Within PBEsol, C54 titanium disilicide (a < b < c) (remark: not checked against measurements) is found to have an electron-phonon coupling constant λ of 0.268, a transport electron-phonon coupling constant λ_tr (along a) of 0.270, a transport electron-phonon coupling constant λ_tr (along b) of 0.296, a transport electron-phonon coupling constant λ_tr (along c) of 0.267 and a logarithmic average phonon energy ω_log of 30.9 meV.
cubic GaRhLi<sub>2</sub> [F-43m] was studied in PBEsol (remark: not checked against measurements), where its electron-phonon coupling constant λ equals 0.290, its transport electron-phonon coupling constant λ_tr equals 0.306 and its logarithmic average phonon energy ω_log equals 16.7 meV.
cubic BeCu [Pm-3m] was studied in RPBE (remark: not checked against measurements), where its electron-phonon coupling constant λ equals 0.341, its transport electron-phonon coupling constant λ_tr equals 0.374 and its logarithmic average phonon energy ω_log equals 27.4 meV.
As measured, Pd2CaP2 (I4/mmm) has an electron–phonon coupling constant of 0.46 (single crystal, by McMillan's formula). tetragonal Pd<sub>2</sub>CaP<sub>2</sub> [I4/mmm] was studied in PBEsol (remark: not checked against measurements), where its electron-phonon coupling constant λ equals 0.419, its transport electron-phonon coupling constant λ_tr (along a) equals 0.525, its transport electron-phonon coupling constant λ_tr (along c) equals 0.361 and its logarithmic average phonon energy ω_log equals 15.6 meV.
Within PBEsol, CsCl-type ruthenium monosilicide (remark: not checked against measurements) is found to have an electron-phonon coupling constant λ of 0.136, a transport electron-phonon coupling constant λ_tr of 0.135 and a logarithmic average phonon energy ω_log of 19.8 meV.
In the lab, Os2Lu (P63/mmc) shows an electron–phonon coupling constant of 0.59 (hexagonal Laves C14, MgZn2-type, by McMillan's formula, heat capacity with McMillan inversion). Within PBEsol, C14 Laves phase Os<sub>2</sub>Lu (remark: not checked against measurements) is found to have an electron-phonon coupling constant λ of 0.984, a transport electron-phonon coupling constant λ_tr (along a) of 0.973, a transport electron-phonon coupling constant λ_tr (along c) of 0.950 and a logarithmic average phonon energy ω_log of 12.2 meV.
CrB-type NbB [Cmcm] was studied in r2SCAN with spin–orbit coupling (remark: not checked against measurements), where its electron-phonon coupling constant λ equals 0.251, its transport electron-phonon coupling constant λ_tr (along a) equals 0.245, its transport electron-phonon coupling constant λ_tr (along b) equals 0.252, its transport electron-phonon coupling constant λ_tr (along c) equals 0.246 and its logarithmic average phonon energy ω_log equals 35.0 meV.
L10 ZnPd [P4/mmm] was studied in RPBE (remark: not checked against measurements), where its electron-phonon coupling constant λ equals 0.174, its transport electron-phonon coupling constant λ_tr (along a) equals 0.175, its transport electron-phonon coupling constant λ_tr (along c) equals 0.195 and its logarithmic average phonon energy ω_log equals 12.5 meV.
Within RPBE, L10 InMg (remark: not checked against measurements) is found to have an electron-phonon coupling constant λ of 0.540, a transport electron-phonon coupling constant λ_tr (along a) of 0.451, a transport electron-phonon coupling constant λ_tr (along c) of 0.475 and a logarithmic average phonon energy ω_log of 9.48 meV.
Within RPBE, rock-salt lutetium monosulfide (remark: not checked against measurements; the phonons aren't converged) is found to have an electron-phonon coupling constant λ of 1.02, a transport electron-phonon coupling constant λ_tr of 1.52 and a logarithmic average phonon energy ω_log of 8.55 meV.
Within RPBE, Al2NiSc [Cmcm] (remark: not checked against measurements) is found to have an electron-phonon coupling constant λ of 0.253, a transport electron-phonon coupling constant λ_tr (along a) of 0.259, a transport electron-phonon coupling constant λ_tr (along b) of 0.317, a transport electron-phonon coupling constant λ_tr (along c) of 0.231 and a logarithmic average phonon energy ω_log of 21.5 meV.
Within r2SCAN, ScCu2Si2 [I4/mmm] (remark: not checked against measurements) is found to have an electron-phonon coupling constant λ of 0.173, a transport electron-phonon coupling constant λ_tr (along a) of 0.193, a transport electron-phonon coupling constant λ_tr (along c) of 0.174 and a logarithmic average phonon energy ω_log of 23.3 meV.
orthorhombic NiMgGe [Pnma] was studied in RPBE (remark: not checked against measurements), where its electron-phonon coupling constant λ equals 0.345, its transport electron-phonon coupling constant λ_tr (along a) equals 0.346, its transport electron-phonon coupling constant λ_tr (along b) equals 0.356, its transport electron-phonon coupling constant λ_tr (along c) equals 0.308 and its logarithmic average phonon energy ω_log equals 13.1 meV.
D019 Ir<sub>3</sub>Mo was studied in RPBE (remark: not checked against measurements), where its electron-phonon coupling constant λ equals 0.395, its transport electron-phonon coupling constant λ_tr (along a) equals 0.398, its transport electron-phonon coupling constant λ_tr (along c) equals 0.411 and its logarithmic average phonon energy ω_log equals 17.9 meV.
A15 Mo3Sn [Pm-3n] was studied in PBEsol (remark: not checked against measurements), where its electron-phonon coupling constant λ equals 0.450, its transport electron-phonon coupling constant λ_tr equals 0.436 and its logarithmic average phonon energy ω_log equals 20.6 meV.
Within PBEsol, tetragonal AgPd<sub>5</sub>P [P4/mmm] (remark: not checked against measurements) is found to have an electron-phonon coupling constant λ of 0.204, a transport electron-phonon coupling constant λ_tr (along a) of 0.208, a transport electron-phonon coupling constant λ_tr (along c) of 0.218 and a logarithmic average phonon energy ω_log of 14.9 meV.
Within PBEsol, half-Heusler SnAuMg [F-43m] (remark: not checked against measurements) is found to have an electron-phonon coupling constant λ of 0.298, a transport electron-phonon coupling constant λ_tr of 0.278 and a logarithmic average phonon energy ω_log of 11.7 meV.
hexagonal SnNi<sub>3</sub> [P6<sub>3</sub>/mmc] was studied in RPBE (remark: not checked against measurements), where its electron-phonon coupling constant λ equals 0.159, its transport electron-phonon coupling constant λ_tr (along a) equals 0.167, its transport electron-phonon coupling constant λ_tr (along c) equals 0.165 and its logarithmic average phonon energy ω_log equals 16.4 meV.
Pd2Si [P-62m] was studied in r2SCAN with spin–orbit coupling (remark: not checked against measurements; the phonons aren't converged), where its electron-phonon coupling constant λ equals 0.366, its transport electron-phonon coupling constant λ_tr (along a) equals 0.394, its transport electron-phonon coupling constant λ_tr (along c) equals 0.435 and its logarithmic average phonon energy ω_log equals 9.03 meV.